When MgGa2SnN4 (Pmm2) is calculated with AK13, the calculated direct band gap is 1.267 eV.
When CaAl2P2 (R-3m) is calculated with DFT-r2SCAN, the hole effective mass (harmonic mean over directions) is 0.242 mₑ.
When Ir3Ag4Cu (P2/m) is calculated with rSCAN (remark: doubtful: it includes the strain energy of another functional's geometry), the ΔEf is 0.42 eV per atom.
When a 2D form of Pb2SSe (biaxially strained in plane by -1.6%) is calculated with DFT-r2SCAN, the elastic strain energy is 5.425 meV/atom and the average in-plane stress (tensile positive) is -1.186 N/m.
We ran DFT-HSE06 on PbSe2 (Pbcn) (remark: doubtful) and found that its absorption index k at 589 nm is 0.916.
We ran r2SCAN+D3(BJ)-ATM on C8H7BrS2 (P-1) and found that its ΔEf is -0.03 eV per atom.
We ran LDA (VWN) on orthorhombic Ni3Ta and found that its electronic density of states near the Fermi level (within about 0.2 eV) is 0.617 states/eV per atom.
When Ag3Ca3SbP2 (P-6) is calculated with MS2, the ΔEf is -0.71 eV per atom.
When C18H10Cl2O2S2 (P-1) (P = 4 GPa) is calculated with MACE-MPA-0+D3(BJ) (machine-learned potential), the mean atomic volume is 9.9 Å³ per atom. Experiment gives C18H10Cl2O2S2 (P-1) at ambient pressure a volume of 11.20 Å³/atom (130 K, diffraction).
When Cu2BeGeSe4 (I-4) is calculated with rSCAN (remark: doubtful: it includes the strain energy of another functional's geometry), the ΔEf is -0.46 eV per atom.
When BaCaPb4 (Pnma) is calculated with DFT-HSE06, the mean atomic volume is 34.0 Å³ per atom.
We ran DFT-PBEsol on Sn5C4O (Immm) ((001)-plane biaxial strain: -3%) and found that its mean atomic volume is 13.2 Å³ per atom.
We ran DFT (LDA) on Bi5SnS5 (C2/m) and found that its ΔEf is -0.22 eV per atom.
We ran DFT-PBEsol on Mg2CaBN3 (I4/mmm) and found that its bulk elastic modulus is 103 GPa.
When a 2D form of HfO2 is calculated with DFT (LDA), the calculated direct band gap is 5.182 eV.
We ran r2SCAN+rVV10 on CuMn7O8 (P4/mmm) (remark: not the ground state) and found that its ΔEf is -1.76 eV per atom.